Calculated properties

compound & space group & case & method & remark & result & expt. \\
\hline
hexagonal Al1 Pd2 Y1 & P6$_{3}$/mmc & -1% (0001) biaxial strain & r²SCAN & - & lattice constant a 4.306 Å; lattice constant c 9.242 Å; density 7.358 g/cm³; mean distance to the nearest neighbour 2.679 Å; shortest distance from Pd to its first shell of neighbours 2.589 Å; longest distance from Pd to its first shell of neighbours 3.173 Å & unstrained Al1 Pd2 Y1 (P63/mmc): a = 4.339, c = 9.105 Å (single crystal, single-crystal X-ray diffraction) \\
orthorhombic La3 Nb1 O7 & Cmcm & - & HSE & - & lattice constant a 11.13 Å; lattice constant b 7.569 Å; lattice constant c 7.765 Å; density 6.313 g/cm³; mean distance to the nearest neighbour 2.150 Å; shortest distance from Nb to its first shell of neighbours 1.980 Å & a = 11.176, b = 7.639, c = 7.761 Å (polycrystal, X-ray diffraction, on the paper's own axes) \\
monoclinic Au3 La2 Pd2 & C2/m & - & r²SCAN & - & lattice constant a 10.07 Å; lattice constant b 4.399 Å; lattice constant c 7.280 Å; density 11.83 g/cm³; mean distance to the nearest neighbour 2.866 Å; β of the conventional cell 109.7 ° & - \\
monoclinic C$_{7}$H$_{4}$NiO$_{2}$S$_{7}$ & C2/c & under an applied pressure of 4 GPa & r2SCAN+D3(BJ) & - & lattice constant a 11.12 Å; lattice constant b 15.52 Å; lattice constant c 7.666 Å; density 2.526 g/cm³; mean distance to the nearest neighbour 1.438 Å; shortest distance from H to its first shell of neighbours 1.085 Å & - \\
hexagonal C2 Mo1 Nb1 & P-6m2 & under an applied pressure of 5 GPa & r²SCAN & - & lattice constant a 3.000 Å; lattice constant c 5.402 Å; density 8.398 g/cm³; mean distance to the nearest neighbour 2.181 Å; mean distance from the Mo site to its 6 nearest neighbours 2.165 Å & - \\
orthorhombic Ag1 Sb1 Se1 & Pnma & +0.8% axial strain in the [001] direction & HSE & - & lattice constant a 12.89 Å; lattice constant b 4.312 Å; lattice constant c 6.429 Å; density 5.735 g/cm³; mean distance to the nearest neighbour 2.587 Å; shortest distance from Sb to its first shell of neighbours 2.552 Å & - \\
triclinic Ag$_{2}$Mo$_{2}$O$_{7}$ & - & -2% (100) biaxial strain & HSE & - & lattice constant a 6.109 Å; lattice constant b 7.580 Å; lattice constant c 7.542 Å; density 5.573 g/cm³; mean distance to the nearest neighbour 1.859 Å; shortest distance from O to its first shell of neighbours 1.696 Å & Ag2Mo2O7 (P-1): a = 6.091, b = 7.459, c = 7.667 Å (single crystal, 150 K, single-crystal XRD, on the paper's own axes) \\
rhombohedral Bi3 Se4 & R-3m & +1% axial strain in the [0001] direction & r2SCAN+D3(BJ) & - & lattice constant a 4.313 Å; lattice constant c 38.14 Å; density 7.646 g/cm³; mean distance to the nearest neighbour 2.903 Å; shortest distance from Se to its first shell of neighbours 2.849 Å; longest distance from Se to its first shell of neighbours 3.175 Å & unstrained Bi3 Se4 (R-3m): a = 4.22, c = 40.4 Å (diffraction) \\
trigonal Pt2 S2 Se4 Ti1 & P-3m1 & +1% (0001) biaxial strain & r2SCAN+D3(BJ) & - & lattice constant a 3.666 Å; lattice constant c 16.19 Å; density 7.208 g/cm³; mean distance to the nearest neighbour 2.493 Å; shortest distance from Pt to its first shell of neighbours 2.495 Å; longest distance from Pt to its first shell of neighbours 2.503 Å & - \\
Ba3Nb2TiO9 & P-3m1 & at 20 GPa & r²SCAN & - & lattice constant a 5.580 Å; lattice constant c 6.838 Å; density 7.112 g/cm³; mean distance to the nearest neighbour 2.129 Å; shortest distance from O to its first shell of neighbours 1.953 Å; longest distance from O to its first shell of neighbours 1.993 Å & - \\
Si2CN4 & Aea2 & +1% uniaxial strain along [010] & HSE & - & lattice constant a 5.450 Å; lattice constant b 14.04 Å; lattice constant c 4.847 Å; density 2.224 g/cm³; mean distance to the nearest neighbour 1.492 Å; shortest distance from N to its first shell of neighbours 1.202 Å & Si2CN4 (Aea2): a = 5.44, b = 13.58, c = 4.81 Å (powder, diffraction, on the paper's own axes) \\
AlGa5N5As & P3m1 & at 3 GPa & r2SCAN+rVV10 & - & lattice constant a 3.262 Å; lattice constant c 16.38 Å; density 5.726 g/cm³; mean distance to the nearest neighbour 1.964 Å; shortest distance from Al to its first shell of neighbours 1.861 Å; longest distance from Al to its first shell of neighbours 1.861 Å & - \\
tetragonal Nb1 O8 V1 Y2 & I-4m2 & +1% (110) biaxial strain & HSE & - & lattice constant a 7.170 Å; lattice constant c 6.526 Å; density 4.453 g/cm³; mean distance to the nearest neighbour 1.856 Å; shortest distance from Nb to its first shell of neighbours 1.832 Å; longest distance from Nb to its first shell of neighbours 1.832 Å & - \\
orthorhombic Mn1 Mo2 Ti1 V4 & Pmmn & -0.8% (001) biaxial strain & r²SCAN & - & lattice constant a 2.993 Å; lattice constant b 4.347 Å; lattice constant c 16.93 Å; density 7.516 g/cm³; mean distance to the nearest neighbour 2.529 Å; shortest distance from Ti to its first shell of neighbours 2.639 Å & - \\
trigonal Hg4 S3 Te3 Zn2 & P3m1 & under an applied pressure of 6 GPa & r²SCAN & - & lattice constant a 4.173 Å; lattice constant c 20.53 Å; density 7.571 g/cm³; mean distance to the nearest neighbour 2.450 Å; shortest distance from S to its first shell of neighbours 2.261 Å; longest distance from S to its first shell of neighbours 2.541 Å & - \\
tetragonal Cr5 Ir1 & P4/mmm & +3% (001) biaxial strain & GGA-PBEsol & doubtful & lattice constant a 2.901 Å; lattice constant c 8.606 Å; density 10.37 g/cm³; mean distance to the nearest neighbour 2.462 Å; shortest distance from Cr to its first shell of neighbours 2.419 Å; longest distance from Cr to its first shell of neighbours 2.901 Å & - \\